Calculations on ScZnGaAl (Pmmm) with AM05 yield a density of states within about 0.2 eV of the Fermi level of 0.301 states/eV per atom and a mean Fermi velocity of 7.564 10⁵ m/s. Calculations on LaThN<sub>2</sub>I (P2<sub>1</sub>/m) (at 1 GPa) with hybrid DFT (HSE06) (remark: without LO-TO splitting) yield a top optical phonon of 619 cm⁻¹. With DFT (PBEsol), we obtain for MgZnHfO<sub>4</sub> (Cm) a bulk modulus of 145 GPa. With DFT (PBEsol), we obtain for LuAgSSe (R-3m) (+3% biaxial strain in the (11-20) plane, other dimensions held) an energy relative to the unstrained cell of 17.46 meV/atom and a mean in-plane stress, positive in tension of 4.020 GPa. Calculations on MnNi<sub>2</sub>Zn<sub>4</sub> (R-3m) with WC yield a net moment of 0.54 μB per atom. With DFT (r2SCAN), we obtain for WMoO6 (R3m) an energy of formation of -2.17 eV per atom. In the lab, TiIrGe (Pnma) shows a band gap of 0 eV (a metal, no gap). Calculations on TiIrGe (F-43m) with DFT-LDA yield a calculated band gap of 0.00 eV. With PBEsol0, we obtain for ordered Mg<sub>0.75</sub>Zn<sub>0.25</sub>O (P3m1) a calculated band gap of 4.46 eV.